First-principles data

1. Ga1 N2 Y1 in R-3m: optB88-vdW Debye temperature from elastic constants 376.0 K
2. In2GaAs3 in Imm2: PET-MAD-S 1.6 (machine-learned potential) Debye temperature from elastic constants 259.6 K
3. ordered In0.4Ga0.4Al0.2Sb in Imm2: PBE+D3(BJ) Debye temperature from elastic constants 228.4 K
4. Al3 Ti1 in Pmm2: MACE-MPA-0 (machine-learned potential) Debye temperature from elastic constants 487.6 K; vs measured: Al3 Ti1 (I4/mmm): Debye temperature = 681 K (single crystal, 295 K, from elastic constants, ultrasonic velocities)
5. Al3 As2 B1 Sb2 in Amm2: PBEsol Debye temperature from elastic constants 341.4 K
6. ordered In0.75Al0.25P0.5As0.5 in R3m: PBE Debye temperature from elastic constants 289.7 K
7. Mg3 S1 Se1 Te1 in P3m1: PBEsol Debye temperature from elastic constants 237.3 K
8. N2 O1 Zr2 in I4/mmm: PBEsol Debye temperature from elastic constants 388.6 K
9. CsAu3O2 in P-3m1: PBEsol Debye temperature from elastic constants 79.71 K
10. Sn in Fm-3m: GFN1-xTB (tight binding) Debye temperature from elastic constants 321.6 K; vs measured: Sn (phase not stated): Debye temperature = 200 K (low-temperature limit)
11. C2 Ta1 Zr1 in P4/mmm: r²SCAN Debye temperature from elastic constants 649.9 K
12. ordered Si0.5Sn0.5 in P6_3/mmc: PBEsol Debye temperature from elastic constants 254.0 K
13. As4 B3 Ga1 in Pmm2: SevenNet-0 (machine-learned potential) Debye temperature from elastic constants 381.5 K
14. S2 Se3 Te1 Zn6 in P3m1: LDA Debye temperature from elastic constants 289.2 K
15. ordered Cd0.25Zn0.75O in Amm2: PBEsol Debye temperature from elastic constants 304.9 K
16. Heusler MnCo2Ga in Fm-3m: PBEsol Debye temperature from elastic constants 483.4 K; vs measured: Debye temperature = 360 K (L21 full Heusler, single crystal, calorimetric, specific heat)
17. wurtzite GaSb: r²SCAN Debye temperature from elastic constants 261.6 K; vs measured: GaSb (zincblende, F-43m): Debye temperature = 270 K (80 K, calorimetric, specific heat)
18. Al1 Ga1 Se4 Zn1 in I-4: LDA Debye temperature from elastic constants 279.9 K
19. Si2 Sr1 in P4_132: PBE Debye temperature from elastic constants 352.4 K; vs measured: Debye temperature = 380 K (polycrystal, from elastic constants, quoted from Hashimoto et al.)
20. Be3 Cd3 S1 Se5 in P3m1: PBE Debye temperature from elastic constants 255.7 K
21. ordered In0.75Al0.25Sb0.5P0.5 in Amm2: PBE (remark: doubtful) Debye temperature from elastic constants 246.8 K
22. Al2 Ni1 Rh1 in P4/mmm: PBE Debye temperature from elastic constants 480.1 K
23. ordered In0.5Ga0.25Al0.25Sb in Pm: PBEsol (remark: doubtful) Debye temperature from elastic constants 216.2 K
24. Fe1 Mn2 in P-3m1: PBE (remark: doubtful) Debye temperature from elastic constants 603.5 K
25. Mo2RuCo in P4/mmm: PBEsol Debye temperature from elastic constants 481.4 K
26. Ge3 Pb1 in Cm: PBEsol Debye temperature from elastic constants 208.7 K
27. GaAl2P3 in P3m1: r²SCAN Debye temperature from elastic constants 518.2 K
28. Ag1 Cd1 in P-6m2: r²SCAN Debye temperature from elastic constants 196.0 K
29. ordered CdSe0.25Te0.75 in P-4m2: r²SCAN Debye temperature from elastic constants 165.7 K
30. normal spinel Mg2SnO4 in Fd-3m: rigid-ion Morse (force field) Debye temperature from elastic constants 476.2 K
31. wurtzite Si0.5Ge0.5: PBEsol Debye temperature from elastic constants 449.0 K
32. NaCl-type HgTe: MACE-MPA-0 (machine-learned potential) Debye temperature from elastic constants 133.2 K; vs measured: HgTe (sphalerite, F-43m): Debye temperature = 142 K (0 K)